Simulation summary

DFT-PBEsol gives WC-type niobium nitride a lattice constant a of 2.933 Å, a lattice parameter c of 2.855 Å, a ρ_calc of 8.344 g/cc and an average nearest-neighbour interatomic distance of 2.215 Å. As measured, it has a = 2.95, c = 2.772 Å (WC type, N-deficient, NbN0.80-NbN0.90). As measured, NbN (hexagonal) has a density of 8.43 g/cm³.
DFT-PBEsol gives gallium antimonide a Vickers hardness predicted by an empirical model of 4.645 GPa, a longitudinal sound speed in the polycrystalline material of 4.067 km s⁻¹, a transverse wave speed c_T in a polycrystalline solid of 2.348 km s⁻¹ and a Debye temperature Θ_D from the average sound velocity of 254.1 K. In the lab, GaSb (F-43m) shows a Knoop hardness of 4.41 GPa, a longitudinal speed of sound of 4.3 km/s, a transverse speed of sound of 2.52 km/s and a Debye temperature of 265 K.
DFT-PBEsol predicts that Pd3Ti3GeSi2 [P-62m, #189] ((0001) biaxial strain, ε_∥ = -3.6%, ε_⊥ = 0) has a calculated VBM–CBM gap of 0.00 eV.
DFT (LDA) predicts that Bi3SbS3Te3 [R3m, #160] has a ΔH_f of -0.31 eV atom⁻¹.
DFT (r2SCAN) predicts that CuGe2 [Fmmm, #69] (remark: doubtful: it includes the strain energy of another functional's geometry) has a ΔH_f of 0.28 eV atom⁻¹.
DFT-PBEsol gives NbTiHfN3 [I4mm, #107] (uniaxially strained by -0.5% along [110]) a N(E) within ~0.2 eV of E_F of 0.379 states/eV per atom, a strain energy of 0.590 meV/atom and an axial stress under uniaxial loading (tensile positive) of -3.123 GPa.
DFT-PBE predicts that Ga4Mn [Im-3m, #229] has a magnetization M of 0.00 μB per atom.
PBE0 gives K2BiSbTe4 [C2/m] (on the lattice of Tl2BiSbTe4) a calculated VBM–CBM gap of 1.86 eV.
DFT (LDA) gives AlSc2YN4 [Cm, #8] ((100) biaxial strain, ε_∥ = +1.5%, ε_⊥ = 0) a hole effective mass m_h* harmonically averaged over directions of 0.449 m_e.
DFT (r2SCAN) gives MgPbSe2 [P-6m2, #187] (remark: doubtful: it includes the strain energy of another functional's geometry) a ΔH_f of -0.80 eV atom⁻¹.
DFT (r2SCAN) predicts that Sn2Ge5C [R3m, #160] has a ΔH_f of 0.31 eV atom⁻¹.
PBE+U gives Eu3Pd4As4 [Pmmm] a volume per atom of 21.8 Å³ per atom.
DFT (LDA) gives copper thiochromite [C2/m, #12] (remark: not the ground state) a N(E) within ~0.2 eV of E_F of 0.669 states/eV per atom, an electron spin polarization in an energy window around E_F of 7.85 % and a largest local magnetic moment (spin contribution) of 1.095 μB.
DFT-PBE predicts that W5TaN6 [C2/m, #12] has a N(E) within ~0.4 eV of E_F of 0.378 states/eV per atom.
DFT-PBEsol predicts that Ni2BaGeAs [C2/m, #12] (C2/m chemical order, 44% hetero-pairs) has a volume per atom of 19.6 Å³ per atom.
DFT-PBEsol predicts that Al2BiYO6 [I-42m, #121] (remark: doubtful) has a hole effective mass m_h* harmonically averaged over directions of 1.459 m_e.
PET-OMat-S (machine-learned potential) predicts that Nb2CN [Fd-3m, #227] has an energy relative to the ordered R-3m structure of 0.720 meV/atom.
DFT-PBEsol predicts that AlIn2Y2N5 [R-3m, #166] (+3% (0001) biaxial strain) has a strain perpendicular to the (0001) plane of -1.697 %.
MACE-MPA-0 (machine-learned potential) predicts that RbLaBi [I4/mmm] has a volume per atom of 42.9 Å³ per atom.
DFT (r2SCAN) predicts that β-beryllium oxide (remark: without LO-TO splitting) has a highest Γ-point phonon frequency of 997 cm⁻¹. When BeO (bromellite, P63mc) is measured, the highest zone-centre phonon is 1097 cm⁻¹ (Raman).
MACE-MPA-0 (machine-learned potential) predicts that ordered Mg0.375Cd0.25Zn0.375O [P3m1, #156] (uniaxially strained by -1.5% along [1-100]) has a volume per atom of 13.3 Å³ per atom.
MACE-MPA-0 (machine-learned potential) gives indium arsenide (-1.5% (001) biaxial strain) a volume per atom of 29.4 Å³ per atom. In experiments on unstrained InAs (F-43m), the volume is 27.79 Å³/atom (diffraction).
DFT-PBEsol gives cubic diamond (carbon) a lattice constant a of 3.557 Å, a ρ_calc of 3.546 g/cc and an average nearest-neighbour interatomic distance of 1.540 Å. In experiments on C (Fd-3m), a = 3.567 Å (diamond, natural diamond) and the density is 3.5 g/cm³ (diamond, CVD).
CHGNet 0.3.0 (machine-learned potential) gives ordered Ge0.125Si0.875 [Amm2, #38] (uniaxially strained by +0.5% along [001]) a strain energy of 0.090 meV/atom and an axial stress under uniaxial loading (tensile positive) of 0.295 GPa.